According to PBE, Na2HF (space group P4/mmm, #123) has a volume per atom of 13.6 Å^3/atom.
At the PBE level, defect chalcopyrite HgAl2Se4 shows a volume per atom of 26.9 Å^3/atom. As measured, it has a volume of 24.99 Å³/atom (diffraction).